First-principles data

Formula, Space group, Case, Functional, V/N [A^3/atom], expt.
K3Ba2La3Pt4Zn4C12, P-3m1, -, r2SCAN+rVV10, 20.4, -
CaLu2ZrTe6, Fdd2, -, r2SCAN+rVV10, 32.6, -
tetragonal CdMg14O16Zn, P4/mmm, -, r2SCAN, 9.6, -
tetragonal Co14Fe6Ga10Rb, P-4m2, -, r2SCAN, 13.6, -
tetragonal AlScTh, I4/mmm, -, r2SCAN, 26.0, -
Li11Nb4O16, Cm, -, r2SCAN, 9.7, -
Ti4O5, I4/m, -, PBEsol, 9.8, -
orthorhombic GeLiNbO5, Pnma, -, r2SCAN, 12.2, volume = 12.18 Å³/atom (diffraction)
cubic Ir2OTi4, Fd-3m, without spin polarization, r2SCAN, 14.0, -
cubic AlFe2V, Fm-3m, -, r2SCAN, 11.3, -
cubic Cu12Ga3Ni, Im-3m, -, r2SCAN, 11.9, -
monoclinic Au3N2Ta6, C2/m, -, r2SCAN, 15.4, -
tetragonal CrLiO4Si, P4122, -, r2SCAN+U, 8.9, -
orthorhombic Co2Ge6Ni, Immm, -, r2SCAN, 14.8, -
trigonal C2NaZr6, P-3m1, -, r2SCAN, 20.5, -
monoclinic Hf7O32PoSr16, P2/m, -, r2SCAN, 15.5, -